Calculated properties

With r2SCAN meta-GGA, we obtain for the (0 1 3) surface of Re-Ru-Os compound ReRuOs (space group Ama2) a surface energy of 3.35 J/m2.

With Boltzmann equation in r2SCAN+U, with Ga's mass set to 58.9, we obtain for rubidium nickel gallium oxide (RbNi2GaO6) (space group C2/m) (temperature: 300, mass of: Ga, mass: 58.9) a fraction of κL due to wave-like tunneling at 300 K from the r2SCAN+U Boltzmann transport equation with one element's atomic mass altered of 1.49 %, a τ_4ph⁻¹/τ_tot⁻¹ of heat-carrying modes (300 K, BTE, r²SCAN+U, modified mass for one element) of 8.1 %, a mean free path Λ50 at which the normalised cumulative κ_lat reaches 0.5 (r²SCAN+U BTE, one element's mass modified, T = 300 K) of 23.4 nm, a κL along a at 300 K (r2SCAN+U BTE, one element's mass changed) of 20.40 W m-1 K-1, a lattice thermal conductivity along the b axis at 300 K (BTE, r2SCAN+U) with the atomic mass of one element modified of 20.92 W m-1 K-1 and a κph ∥ c (300 K, phonon BTE, r2SCAN+U, mass of one atomic species changed) of 2.89 W m-1 K-1.

Calculations on Mg5SiAs2 (space group R-3m) (wavelength: 850, thickness: 600, diameter: 5, bias: 1.2, gap: HSE06, bands: hse06) with AMSET (on HSE06's bands) yield an electron mobility (μe) in the PD of 156.6 cm²/Vs and a photodiode hole mobility μh of 25.1 cm²/Vs.

With r2SCAN meta-GGA, we obtain for the Ta-V-Mo compound TaVMo2 (space group Fm-3m) an E_form of -0.12 eV/atom.

Calculations on Pr3Th4N7 (space group R3) with r2SCAN meta-GGA yield an E_form of -1.69 eV/atom.

With r2SCAN meta-GGA, we obtain for tin tungsten molybdenum oxide (SnWMo2O8) (space group P-1) a rigidity modulus of 109 GPa and an elastic modulus (E) of 283 GPa.

With r2SCAN meta-GGA, we obtain for manganese tantalum oxide (Mn3Ta2O8) (space group I41/a) a maximum local magnetic moment of 4.21 μ_B, a μ_0M_s of 0.00 T and an energy by which FM order is favored over the best competing order of -36 meV per magnetic atom.

With r2SCAN+rVV10, we obtain for Sr7LaSi16 (space group Cmmm) a cell volume per atom of 22.5 Å³/atom.

Calculations on Ti5V2O13 (space group P-1) with r2SCAN+U yield a bulk elastic modulus of 208 GPa.

With r2SCAN+U, we obtain for iron(III) niobate (FeNbO4) (space group C2/m) a cell volume per atom of 12.8 Å³/atom. Experiment gives it a volume of 12.11 Å³/atom (diffraction).

With r2SCAN meta-GGA, we obtain for LaNdO2(O2) (space group Cm) an electronic part of the relative permittivity at the r²SCAN level of 4.08.

With HSE06 hybrid DFT, we obtain for wurtzite magnesium telluride a theoretical bandgap energy of 3.37 eV. In experiments on it, the band gap is 3.49 eV (β, wurtzite, direct).